Simulation summary

We ran r2SCAN on Ti3Po2O10 (#1) and found that its volume per atom is 12.3 A^3/atom.
When NaLuMg6S8 (#164) is calculated with HSE06, the volume per atom is 22.6 A^3/atom.
When MoB2S4 (#187) is calculated with r2SCAN+rVV10, the volume per atom is 15.6 A^3/atom.
When Ti2V2W2Zn (I4/mmm) is calculated with r2SCAN, the volume per atom is 15.0 A^3/atom.
When KBiTiVO6 (#28) is calculated with r2SCAN, the volume per atom is 13.2 A^3/atom.
We ran r2SCAN+rVV10 on CsRbTlAsTe3 (#198) and found that its volume per atom is 40.1 A^3/atom.
When Na2CaTi3W3FeCo5As9 (#8) is calculated with r2SCAN, the volume per atom is 17.3 A^3/atom.
When RbTeO3 (#225) is calculated with r2SCAN, the volume per atom is 14.1 A^3/atom.
When Ba3Ru4O12 (#229) is calculated with r2SCAN, the volume per atom is 13.1 A^3/atom.
When Li2Al2Sb2O9 (#165) (spin-paired calculation) is calculated with r2SCAN, the volume per atom is 9.7 A^3/atom.
When Rb2Mg6O7 (P42/mnm) is calculated with HSE06, the volume per atom is 14.8 A^3/atom.
When MgSn4Te5 (#12) is calculated with r2SCAN+rVV10, the volume per atom is 30.8 A^3/atom.
When Sr6Y2ZrN6 (#162) is calculated with r2SCAN, the volume per atom is 21.3 A^3/atom.
When CaZn2Al2Ge2 (#164) is calculated with r2SCAN, the volume per atom is 20.5 A^3/atom.
When calcium-ferrite-type CaGa2O4 is calculated with r2SCAN, the volume per atom is 10.3 A^3/atom. In experiments on CaGa2O4 (P21/c), the volume is 13.29 Å³/atom (diffraction).
When zinc metavanadate (#60) is calculated with r2SCAN, the volume per atom is 10.0 A^3/atom. When ZnV2O6 (C2) is measured, the volume is 11.07 Å³/atom (diffraction).
When CdInGaGeN4 (Pc) is calculated with r2SCANh, the volume per atom is 13.1 A^3/atom.
We ran r2SCAN on Mg2Be2Al2Te7 (#5) and found that its volume per atom is 29.6 A^3/atom.
We ran r2SCAN on HgZn3O4 (Pmn21) and found that its volume per atom is 13.1 A^3/atom.
When Na4Ag2O (#129) is calculated with r2SCAN, the volume per atom is 17.8 A^3/atom.
When Rb2HgZn2GeTe6 (#15) is calculated with r2SCAN+rVV10, the volume per atom is 34.9 A^3/atom.
We ran r2SCAN on LaY2C6 (#12) and found that its volume per atom is 14.9 A^3/atom.
When rock-salt lead monoselenide is calculated with r2SCAN, the volume per atom is 29.5 A^3/atom. Experimentally, it has a volume of 28.45 Å³/atom (120 K, diffraction).
When V6ReFe3 (#166) is calculated with r2SCAN, the volume per atom is 12.8 A^3/atom.